DFT results

S1 Se1 Zr2 (Imma, no. 74) by MACE-MPA-0 (machine-learned potential) → formation enthalpy -1.32 eV per atom
Ca2 Cu3 (P-3m1, no. 164) by r2SCAN → formation enthalpy -0.08 eV per atom
Ag1 Al15 Ni2 Ti3 (Cm, no. 8) by PBEsol → formation enthalpy -0.16 eV per atom
potassium bismuth sulfide (KBiS₂) (P-3m1, no. 164) by HSE06 (remark: doubtful: it includes the strain energy of another functional's geometry) → formation enthalpy -0.78 eV per atom
As1 Cu3 Se4 (Pmn2₁, no. 31) by GAM (remark: doubtful: it includes the strain energy of another functional's geometry) → formation enthalpy 0.02 eV per atom [expt.: As1 Cu3 Se4 (I-42m): formation enthalpy -150 kJ/mol (at 298 K, by electromotive force measurements)]
Ag2 Cl6 Mn1 Pb1 (R-3, no. 148) by r2SCAN+rVV10 → formation enthalpy -1.17 eV per atom
Ca6 Ir3 Pd1 Sr4 (P1, no. 1) by HSE06 (remark: doubtful: it includes the strain energy of another functional's geometry) → formation enthalpy -0.27 eV per atom
Ag1 As2 Au1 Ca2 (P-6m2, no. 187) by r2SCAN+SOC (remark: doubtful: it includes the strain energy of another functional's geometry) → formation enthalpy -0.93 eV per atom